DFT results

* α-WP<sub>2</sub> (0 1 0), slab thickness = 7.9 Å: PBEsol calculated energy gap 0.0 eV; vs observed: bulk WP2 (Cmc21): band gap = 0 eV (a metal, no gap)
* MgPb<sub>4</sub>S<sub>2</sub>Se<sub>3</sub> (11-20) (space group R3m, no. 160), slab thickness = 8.3 Å: r2SCAN (remark: doubtful: the cells may differ in a second way, such as a distortion that only some of them made, so their differences needn't come from the stated change) calculated energy gap 1.9 eV
* MgZnS<sub>2</sub> (space group Pmc2<sub>1</sub>, no. 26): sX-LDA calculated energy gap 3.4 eV
* rhombohedral Ni<sub>3</sub>Se<sub>2</sub> (10-10) (space group R32, no. 155), slab thickness = 6.9 Å: HSEsol calculated energy gap 0.0 eV
* AuAg4Zn4 (space group I4/mmm), (110) surface, 18.6 Å film: SCAN+rVV10 calculated energy gap 0.0 eV
* ZrTiO<sub>4</sub> (space group Pmn2<sub>1</sub>, no. 31): r2SCAN calculated energy gap 3.0 eV; vs observed: ZrTiO4 (alloy, Pbcn): band gap = 3.65 eV (diffuse reflectance at room temperature)
* HfNb<sub>2</sub>TiO<sub>8</sub> (space group Imm2, no. 44): HSE06 calculated energy gap 0.0 eV
* NbCo<sub>5</sub> (1 0 0) (space group Cmmm, no. 65), slab thickness = 5.3 Å: PBEsol calculated energy gap 0.0 eV
* Ca<sub>4</sub>CuAg<sub>3</sub>Te<sub>4</sub>F<sub>4</sub> (space group I-42m, no. 121): HSE06 calculated energy gap 2.3 eV
* TiPdGe (space group P6<sub>3</sub>mc, no. 186): r2SCAN calculated energy gap 0.0 eV
* L12 Ni<sub>3</sub>Ge: HSE06 calculated energy gap 0.0 eV
* Sc<sub>2</sub>HfIn (1 1 0) (space group P4/mmm, no. 123), slab thickness = 6.9 Å: PBEsol calculated energy gap 0.0 eV
* CrV2MoN4 (space group P3m1), (11-20) surface, 4.1 Å film: PBEsol calculated energy gap 0.0 eV
* Li2CdGe (space group Fm-3m), (110) surface, 9.0 Å film: r2SCAN calculated energy gap 0.0 eV
* CsKS<sub>2</sub> (space group P-62m, no. 189): TPSS calculated energy gap 1.9 eV
* Pb<sub>5</sub>SSe<sub>2</sub>Te<sub>2</sub> (1 1 0) (space group I4mm, no. 107), slab thickness = 8.8 Å: HISS calculated energy gap 1.5 eV
* RuIrPd (space group P3m1), (11-20) surface, 8.1 Å film: HSE06 calculated energy gap 0.0 eV
* Co<sub>2</sub>CuPtNi<sub>3</sub> (space group P-1, no. 2): HSE06 calculated energy gap 0.0 eV
* RbKSe5 (space group Cm), (010) surface, 12.6 Å film: HLE16 calculated energy gap 1.1 eV
* MgPtGa3 (space group I4mm), (100) surface, 7.6 Å film: r2SCAN calculated energy gap 0.0 eV
* LaPSe (space group Pnma), (110) surface, 10.3 Å film: r2SCAN+rVV10 calculated energy gap 0.7 eV
* BeAg2SnSe4 (beryllium silver tin selenide) (space group I-4, #82), (100) surface plane, thickness t = 5.9 Å: HSE06 calculated energy gap 0.4 eV
* NiHfAs2, (001) film, about 13 Å thick (on the ordered crystal's own axes), with P for the outermost As: LDA calculated energy gap 0.0 eV
* Sr<sub>6</sub>SiSn<sub>2</sub> (10-10) (space group P-62m, no. 189), slab thickness = 22.4 Å: r2SCAN calculated energy gap 0.0 eV